Simulation summary

compound; symmetry; case; theory; remark; result; measured
GeP2; Pa-3; at 16 GPa; vdW-DF3-opt2; without LO-TO splitting; highest Γ-point phonon frequency 505 1/cm; -
ordered Zn₀.₅Cd₀.₅S₀.₅Se₀.₅; Pmc2₁; -; RS-DDH; -; theoretical electronic band gap 2.41 eV; Zn0.5Cd0.5S0.5Se0.5 (wurtzite, P63mc): band gap = 2.45 eV (film, 300 K, optical transmission)
Mn₄TiSc; F4̄3m; -; HSE06; doubtful: it includes the strain energy of another functional's geometry; formation energy from the elements 0.81 eV per atom; -
GaTiSi; Cmcm; under uniaxial strain of -0.8% in the [010] direction; HSE06; -; theoretical electronic band gap 0.00 eV; -
V₂MgI₆; C2/m; -; PET-OMat-S+D3(BJ) (machine-learned potential); -; bulk elastic modulus 23 GPa; -
Ga₄CdP₄Te; R3m; -; r²SCAN+D3(BJ)-ATM; -; effective mass of electrons 0.15 m₀; -
LiYPdPb; F-43m; on the lattice of LiYPdSn; GW (G0W0@r²SCAN); -; theoretical electronic band gap 0.60 eV; -
K2CdCl2Br2; I4/mmm; -; SOGGA; -; "elastic modulus C33 36.23 GPa; elastic modulus C44 4.90 GPa; Poisson's ratio (Hill) 0.329; longitudinal sound speed in the polycrystalline material 3.157 km/s; vt (polycrystal) 1.594 km/s; Debye characteristic temperature from elastic data 169.6 K"; -
Nb₄Ta₃; I4/mmm; -; MS-B86bl; -; V/N 17.8 Å^3/atom; -
CoFeMn₂Ba₂P₄; C222; at p = 3 GPa; PBEsol; without LO-TO splitting; highest Γ-point phonon frequency 447 1/cm; -
NbFe5; F-43m; at 6 GPa; PBEsol+DMFT; -; theoretical electronic band gap 0.00 eV; -
Al₂CTe; I4̄2d; -; r²SCAN; -; effective mass of electrons 0.29 m₀; -
ordered Ta₀.₂₅Nb₀.₇₅NO; Cm; -; DD-r²SCANH; -; theoretical electronic band gap 2.96 eV; -
ScIn2N3; P-3m1; -; PBEsol; without LO-TO splitting; highest Γ-point phonon frequency 585 1/cm; -
ordered YGa₀.₅Al₀.₅N₂; P3m1; -; HSE12s; -; theoretical electronic band gap 2.69 eV; -
GaNaTe₂; I4̄2d; -; MACE-MPA-0 (machine-learned potential); -; V/N 34.5 Å^3/atom; -